Simulation summary

r2SCAN+D3 predicts that TaTl3S4 (I-43m) has a computed band gap of 2.86 eV. As measured, TaTl3S4 (I-43m) has a band gap of 2.7 eV (optical absorption edge). revPBE+D3 predicts that Ti3AlC2 (P63/mmc) (remark: the same as without the splitting, since it is a metal in revPBE+D3) has a highest phonon at Γ with LO-TO splitting of 691 cm⁻¹. rVV10 gives LiCu3TiS4 (P-43m) a lattice constant a of 5.516 Å. In the lab, it shows a = 5.506 Å (single crystal, 293 K, single-crystal X-ray diffraction). BLYP predicts that cubic NiO has a longitudinal speed of sound of 6.50 km/s, a transverse speed of sound of 3.38 km/s and a Debye temperature of 529 K. Measurements on it find a longitudinal speed of sound of 6.6 km/s (293 K), a transverse speed of sound of 3.68 km/s (293 K) and a Debye temperature of 595 K (single crystal, calorimetric, low-temperature specific heat). vdW-DF-cx predicts that V2Ba2Te2O11 (P21/m) has a volume of 15.9 Å³/atom. Measurements on V2Ba2Te2O11 (P21/m) find a volume of 16.18 Å³/atom (293 K, diffraction). AM05 predicts that Ta2AlC MAX phase (P63/mmc) (remark: without LO-TO splitting) has a highest zone-center phonon frequency of 687 cm-1. DFT-HSE06 gives orthorhombic perovskite ScNdO3 (remark: 4f levels left out) a computed least direct gap of 6.17 eV. As measured, ScNdO3 (Pnma) has a band gap of 5.52 eV (film, ellipsometry). DFT-r2SCAN gives cubic Hf3N4 (I-43d) a formation energy of -1.79 eV/atom. HSE06, corrected for spin-orbit coupling predicts that HgIn2Se4 (I-4) has a computed band gap of 1.35 eV. Experimentally, it has a band gap of 1.58 eV (experimental column of Table 2). evGW0 predicts that scheelite-type MoBaO4 (using the r²SCAN-relaxed structure) has a computed least direct gap of 6.97 eV. Measurements on it find an optical gap of 4.43 eV (at an unstated temperature, by optical absorption, on a single crystal). DFT-PBEsol predicts that Rh3Th7 (P63mc) has a lattice constant a of 9.898 Å and a lattice constant c of 6.195 Å. When it is measured, a = 10.031, c = 6.287 Å (D102). r2SCANh predicts that Dy2O3 (Ia-3) (remark: 4f levels left out) has a computed band gap of 5.31 eV. Experiment gives it a band gap of 4.9 eV. DFT-r2SCAN predicts that GdSi (Pnma) has a spin moment of Gd of 7.21 μB. DFT-HSE06 gives GdK3F6 (P21/c) a computed band gap of 8.22 eV. vdW-DF-cx predicts that MgO has a formation energy of -2.84 eV/atom. Experimentally, it has a formation enthalpy of -601.7 kJ/mol, or -3.1181 eV/atom (298.15 K, coarse-grained). DFT-PBEsol predicts that RhSi (P21/c) has a lattice constant a of 4.571 Å, a lattice constant b of 4.570 Å, a lattice constant c of 5.532 Å and a cell angle β of 116.09 degrees. When it is measured, a = 4.588, b = 4.568, c = 5.535 Å (on the paper's own axes). DFT-HSE06 predicts that ZrCuRbSe3 (Cmcm) has a volume of 25.8 Å³/atom. HSE06+D3 gives zircon-type HoPO4 (remark: the highest of several in any direction) a LO phonon at Γ of 1223 cm⁻¹.